Crystal; Symmetry; Case; Theory; Remark; Mean atomic volume [Å3/atom]; experiment
Mo2SeS3; P3m1; -0.8% biaxial strain in the (0001) plane; GFN1-xTB (tight binding); doubtful: it relaxed to a cell whose proportions differ from the given one's by over 8%; 18.2; -
Ge3N4; P31c; at 16 gigapascals; PET-MAD-S 1.6 (machine-learned potential); -; 11.4; -
BaY2MnO5; Immm; uniaxial strain ∥ [100]: -1.6%; PET-OMat-S (machine-learned potential); -; 14.6; -
Mo3Sb2; R-3m; -; PET-OMAD-S (machine-learned potential); -; 19.0; -
ordered Zr0.5Ti0.5S2; R-3m; -; DFT (PBEsol); -; 17.1; -
WSiC2; R3m; -; DFT (PBEsol); -; 11.5; -
ordered Ba0.5Sr0.5TiO3; P4mm; ε_biax = +0.8% in the (001) plane; rigid-ion Morse (force field); doubtful; 12.5; -
PtNi3Si4; Cmc2_1; uniaxial strain ∥ [010]: +1.6%; rSCAN; -; 12.8; -
cubic CsPbCl3; -; -; vdW-DF2; -; 39.2; volume = 35.22 Å³/atom (diffraction)
ordered Cd0.75Zn0.25S0.5Se0.5; R3m; ε_biax = +1.5% in the (11-20) plane; Stillinger-Weber (force field); -; 25.2; -
TiNbS3Se; P3m1; -; rev-vdW-DF2; -; 19.8; -
Tl2SnCl6; Fm-3m; ε_biax = +1.6% in the (110) plane; PET-MAD-S 1.6 (machine-learned potential); -; 28.6; unstrained Tl2SnCl6 (Fm-3m): volume = 27.53 Å³/atom (diffraction)
Mn3Co5; Im-3m; -; DFT (PBEsol); -; 11.1; -
CaMn2SbBi; P3m1; -; MACE-MPA-0 (machine-learned potential); -; 26.7; -
In3PAs2; I-4m2; ε_biax = -1.5% in the (001) plane; SevenNet-l3i5 (machine-learned potential); -; 28.1; -
Nb3WNi4Si4; Pm; ε_biax = -2.4% in the (001) plane; DFT (PBEsol); -; 12.7; -
CaIn2Si2; P4mm; ε_biax = +2% in the (001) plane; DFT (PBEsol); -; 27.8; -
ordered Sr0.5Ca0.5TaO3; Imm2; -; DFT (PBE); -; 13.0; -
RuNiAl2; P4/mmm; uniaxial strain ∥ [001]: +1.2%; PET-OMat-S (machine-learned potential); -; 12.9; -
HgGa2As2; Cmmm; -; DFT (LDA); -; 19.7; -
La3Pt3As4; I-43d; -; DFT (r2SCAN); -; 22.6; -
MnNi2Zn; Pmmm; -; DFT (PBE); -; 12.2; -
Nb4CN2; I4/mmm; ε_biax = -0.75% in the (001) plane; DFT (r2SCAN); -; 12.0; -
Sr2SnTiO6; P4/mmm; -; DFT (PBE); -; 13.1; -